Simulation summary

When LaY3O6 (space group R3) (-1% biaxial strain in the (0001) plane) is calculated with PBEsol, the mean atomic volume is 14.7 Å^3/atom.
When Cs$_6$OCl$_4$ (space group R$\bar{3}$c) (+2% biaxial strain in the (0001) plane) is calculated with PBE, the mean atomic volume is 42.0 Å^3/atom. In experiments on unstrained Cs6OCl4 (R-3c), the volume is 38.18 Å³/atom (diffraction).
When Mo$_2$WNbS$_8$ (space group Pmm2) is calculated with GFN1-xTB (tight binding), the mean atomic volume is 17.1 Å^3/atom.
We ran r2SCAN on ordered Sn$_{0.5}$Ge$_{0.5}$Se$_{0.25}$Te$_{0.75}$ (space group Cm) (+0.75% uniaxial strain along [001]) and found that its mean atomic volume is 29.6 Å^3/atom.
When W$_4$TaZrN$_6$ (space group P3m1) (+1.5% biaxial strain in the (0001) plane) is calculated with PBEsol, the mean atomic volume is 10.5 Å^3/atom.
We ran PBEsol on Al$_2$Ga$_4$N$_3$P$_3$ (space group P3m1) and found that its mean atomic volume is 15.1 Å^3/atom.
We ran PBEsol on TiSiO$_4$ (space group P6$_3$mc) (+0.5% biaxial strain in the (0001) plane) and found that its mean atomic volume is 20.9 Å^3/atom.
When hcp Ru is calculated with PBE, the mean atomic volume is 13.8 Å^3/atom. In the lab, Ru (P63/mmc) shows a volume of 13.55 Å³/atom (diffraction).
We ran PBE+U on Ni$_3$CoLa$_8$O$_{17}$ (space group C2) and found that its mean atomic volume is 13.3 Å^3/atom.
We ran r2SCAN on ordered CdSi$_{0.75}$Ge$_{0.25}$N$_2$ (space group P1) and found that its mean atomic volume is 12.2 Å^3/atom.
When ordered GeS$_{0.6}$Te$_{0.4}$ (space group I4/mmm) is calculated with SevenNet-0 (machine-learned potential), the mean atomic volume is 23.4 Å^3/atom.
We ran PET-MAD-S 1.6 (machine-learned potential) on cubic SnK$_2$Br$_6$ (space group Fm$\bar{3}$m) (-1% biaxial strain in the (110) plane) and found that its mean atomic volume is 32.6 Å^3/atom.
When Pb$_3$Se$_2$Te (space group P$\bar{3}$m1) (+0.75% biaxial strain in the (0001) plane) is calculated with GFN1-xTB (tight binding), the mean atomic volume is 27.4 Å^3/atom.
When PbGe (space group F$\bar{4}$3m) is calculated with vdW-DF-cx, the mean atomic volume is 32.8 Å^3/atom.
When ordered Ba$_{0.5}$Sr$_{0.5}$TiO$_3$ (space group Fm$\bar{3}$m) is calculated with MACE-MPA-0 (machine-learned potential), the mean atomic volume is 12.7 Å^3/atom.
We ran PBEsol on NiFeBi$_2$O$_6$ (space group R3) (+2.25% uniaxial strain along [0001]) and found that its mean atomic volume is 11.5 Å^3/atom.